First-principles data

Q: What does PBE give for Ta4Nb2N3 in C2/m?
A: The computed band-gap energy is 0.0 eV.

Task: estimate the PBEsol result for a thin (110)-oriented layer of SrMgScCd (thickness ~8 Å, Ca replacing the outermost Sr atoms).
Answer: density of states N(E) averaged over approximately E_F ± 0.2 eV 1.197 states/eV per atom

Q: What does PBE give for the (100) facet of Ga6P3Sb2As in #5 (12.3 Å thin film)?
A: The ionization potential is 4.9 eV.

Q: What does rev-vdW-DF2 give for Cr3AlO4Cl4 in Amm2?
A: The computed band-gap energy is 0.8 eV.

Task: estimate the PBEsol result for the (100) facet of cassiterite (SnO2) (11.9 Å thin film).
Answer: ionization potential 8.1 eV
Experiment gives SnO2 (P42/mnm) an ionisation energy of 8.6 eV.

Q: What does PBE give for the (11-20) facet of PbSiGe2 in #156 (8.5 Å thin film)?
A: The vacuum work function is 4.2 eV.

Q: What does LDA (VWN) give for a sheet of ZrSSe in P-3m1 (1 layer)?
A: The computed band-gap energy is 0.5 eV.
In experiments on ZrSSe (P-3m1), the band gap is 1.46 eV (single crystal, n-type, approximate).

Task: estimate the PBEsol result for a neutral Sn-on-Ge antisite (next to 4 Si) in SnSi3Ge4 in Pmm2 (32-atom cell).
Answer: average displacement of first-nearest-neighbor atoms away from the defect site 0.127 angstrom and largest displacement of a host atom 0.129 angstrom

Task: estimate the PBEsol result for the (001) facet of rocksalt AgCl (10.9 Å thin film).
Answer: ionization potential 5.4 eV
As measured, AgCl (Fm-3m) has an ionisation energy of 6 eV (photoemission threshold).

Q: What does rSCAN give for ordered Ga0.4Al0.6As in #119?
A: The computed smallest direct gap is 1.418 eV.

Q: What does LDA give for In3P2As in #44 (remark: doubtful: the gap is so narrow that the bands may be inverted)?
A: The hole conductivity effective mass (directional harmonic mean) is 0.054 m0.

Q: What does PBE give for the (100) facet of ordered Ge0.5Sn0.5O2 in #65 (9.8 Å thin film)?
A: The ionization potential is 7.7 eV.

Task: estimate the PBEsol result for the (11-20) facet of millerite-type NiSe (19.7 Å thin film).
Answer: average nearest-neighbor distance 2.330 angstrom, separation of the film's two opposite outermost atomic planes 18.26 angstrom and minimum distance between any two atoms 2.295 angstrom

Q: What does PET-OMat-S (machine-learned potential) give for substitutional nickel on the copper site (Ni_Cu) (12-fold site) in cuprostibite (Cu2Sb) (-1.5% (001) epitaxial strain, dopant fraction 1/16)?
A: The substitution energy E_sub is -0.4 eV.

Task: estimate the HSEsol result for PbBiFeZrO6 in #44.
Answer: largest on-site spin moment 4.143 μ_B

Task: estimate the HSE06 result for neutral tellurium on the chromium site (Te_Cr) in a sheet of GeCrTe3 (30-atom host supercell).
Answer: computed largest energy gap near the Fermi level 0.909 eV, net magnetic moment of the simulation cell (spin only) 14 μ_B and largest on-site spin moment 3.388 μ_B

Q: What does PET-OMat-S+D3(BJ) (machine-learned potential) give for B1 KH?
A: The average volume per atom is 22 A^3/atom.
As measured, KH (Fm-3m) has a volume of 23.15 Å³/atom (diffraction).

Q: What does PBEsol give for the (111) surface of fluorite-type PtAl2 in Fm-3m (13.6 Å film)?
A: The density of states N(E) averaged over approximately E_F ± 0.2 eV is 0.459 states/eV per atom.

Q: What does rev-vdW-DF2 give for YB2C2 in P4/mbm?
A: The density of states N(E) averaged over approximately E_F ± 0.4 eV is 0.171 states/eV per atom.

Q: What does PBEsol give for a neutral Al vacancy in NbAl12 in Im-3 (26-atom cell)?
A: The density of states N(E) averaged over approximately E_F ± 0.4 eV is 0.496 states/eV per atom.

Q: What does PET-MAD-S 1.6 (machine-learned potential) give for Re2MoO9 in #164?
A: The c44 is 189.0 GPa, the highest Γ-point phonon frequency of the simulation cell is 1019 cm⁻¹, the Poisson's ratio (Voigt–Reuss–Hill average) is 0.284, the longitudinal sound velocity v_l (polycrystalline) is 7.837 km/s, the transverse elastic wave velocity in the polycrystal is 4.306 km/s and the Debye temperature (elastic) is 603.4 K.

Task: estimate the r2SCAN result for CaMgTe4 in #14 (remark: doubtful).
Answer: average electron effective mass 0.93 m0

Q: What does r2SCAN+D3(BJ) give for WSSe in #8 (remark: doubtful)?
A: The average electron effective mass is 0.54 m0.

Q: What does r2SCAN give for Sc2AlBP4 in #8?
A: The average volume per atom is 19 A^3/atom.

Task: estimate the MACE-MPA-0 (machine-learned potential) result for ZrTa7C8 in #10.
Answer: enthalpy of formation -0.7 eV/atom

Task: estimate the PBEsol result for neutral interstitial hydrogen (H_i) in CaV2O6 in #12 (27-atom host supercell).
Answer: largest displacement of a host atom 0.261 angstrom

Task: estimate the rigid-ion Morse (force field) result for the (100) facet of ordered Mg0.6Zn0.4O in #12 (8.7 Å thin film).
Answer: surface energy 2.8 J/m2

Task: estimate the MACE-MPA-0 (machine-learned potential) result for Fe4Co in #87.
Answer: average volume per atom 12 A^3/atom

Q: What does LDA give for the (10-10) facet of TiCrSb2 in #164 (14.0 Å thin film)?
A: The magnetic moment per atom is 0.6 Bohr magnetons per atom.

Q: What does LDA give for Bi3Se4 in R-3m?
A: The enthalpy of formation is -0.3 eV/atom.
In the lab, it shows a formation enthalpy of -204.5 kJ/mol (powder, 298 K, EMF of concentration cells).

Q: What does PBE give for β-MnB?
A: The lattice parameter along the a axis is 5.441 angstrom, the unit cell dimension b is 2.981 angstrom, the unit cell dimension c is 4.112 angstrom, the ρ_calc is 6.549 g cm⁻³, the average nearest-neighbor distance is 1.982 angstrom and the minimum distance between any two atoms is 1.803 angstrom.
When it is measured, a = 5.56, b = 2.977, c = 4.145 Å (diffraction, on the paper's own axes) and the density is 6.2 g/cm³ (288 K).

Task: estimate the PBE result for a neutral vacancy on the germanium sublattice (V_Ge) in RuNiGeSi in #4 (32-atom host supercell).
Answer: computed energy separation between the highest filled and lowest empty states 0.000 eV